[PBE0] HfSnS2Se2 [P-3m1]: calculated minimum vertical band gap = 2.812 eV
[HSE06] Bi2CaHfO6 [No. 146], P = 8 GPa: calculated minimum vertical band gap = 4.386 eV, median optical excitation energy = 8.184 eV
[r2SCAN+D3(BJ)] xenon tetrafluoride (XeF4) [No. 87], shear strain of +3% between the [001] and [110] directions: calculated minimum vertical band gap = 3.885 eV
[r2SCAN-L] Ag2AuRbSe2 [No. 12]: calculated minimum vertical band gap = 2.183 eV
[HSE06] Li3PSSe3 [No. 8]: calculated minimum vertical band gap = 3.167 eV, mh* (harmonic average over directions) = 1.076 mₑ
[HSE06] O6Sb2Te [No. 64]: calculated minimum vertical band gap = 2.133 eV, median optical excitation energy = 7.419 eV
[r²SCAN] Ge2Se8SiSn [No. 81], (100) plane strained biaxially by -0.5%: calculated minimum vertical band gap = 1.997 eV
[PBEsol] Al2Ge2O7 [No. 15]: calculated minimum vertical band gap = 3.538 eV
[r²SCAN] Y3AsS3 [Cm], on the lattice of In3AsS3: calculated minimum vertical band gap = 1.878 eV
[HSE12s] PtS8Ti3 [No. 166]: calculated minimum vertical band gap = 0.864 eV
[HSE06] CdZn4O5 [I4/mmm]: calculated minimum vertical band gap = 3.097 eV
[LDA] ClRhTe [No. 12], shear strain of +3.6% between the [001] and [010] directions: calculated minimum vertical band gap = 0.654 eV; vs lab value: unstrained ClRhTe (C2/m): band gap 0.7 eV (295 K, transmission EELS excitation onset)
[HSE12s] C17H10N5O8Se4 [P-1]: calculated minimum vertical band gap = 0.988 eV
[HSE06] SSe2Zn3 [No. 6]: calculated minimum vertical band gap = 2.686 eV
[HLE16] Ca3AsClBr2 [P4/mmm]: calculated minimum vertical band gap = 2.203 eV
[TPSSh] Pb3STe3Zn [No. 160]: calculated minimum vertical band gap = 1.611 eV